First-principles data

- TiPd₂Ag (Pmmn): MACE-MPA-0 (machine-learned potential) Hill-averaged shear modulus G_H 48.11 GPa, Young's modulus E in the Hill approximation 130.2 GPa
- ordered Mg₀.₂₅Zn₀.₇₅S (P3m1): GLLB-SC calculated VBM–CBM gap 4.03 eV [observed: Mg0.25Zn0.75S (alloy, P63mc): band gap 3.95 eV (film, 300 K, optical transmission)]
- M'-type yttrium tantalate, neutral interstitial Ta (Taᵢ), 24-atom cell: PBE net magnetic moment of the simulation cell (spin only) 1 μ_B, maximum site-projected spin moment 0.356 μ_B
- RuNiSi₄(100) surface (C2/m), 12.5 Å film: r2SCAN (remark: doubtful: it includes the strain energy of another functional's geometry) surface energy per unit area 1.33 J/m²
- AuCuSn₂ (Pnnm): PBEsol lattice constant a 5.227 Å, unit-cell edge length b 7.279 Å, cell length c 4.309 Å, density 10.09 g/cm³, average nearest-neighbor distance ⟨d_NN⟩ 2.671 Å, shortest interatomic distance 2.613 Å
- potassium phosphide(0001) surface (P6₃/mmc), 20.3 Å film: HSE06@PBE conduction band minimum below the vacuum level 1.76 eV
- silica, (110) surface slab, about 12 Å thick: PBE lattice constant a 5.068 Å, unit-cell edge length b 12.48 Å, average nearest-neighbor distance ⟨d_NN⟩ 1.606 Å, vertical height h between the lowest and highest atoms 11.91 Å
- ordered HfS₀.₅SeTe₀.₅ (Pm), neutral vacancy on the Se sublattice (V_Se) (site 1 of 2), 24-atom cell: r2SCAN+D3(BJ) average displacement of first-nearest-neighbor atoms away from the defect site 0.360 Å, maximum change in position of a host atom 0.373 Å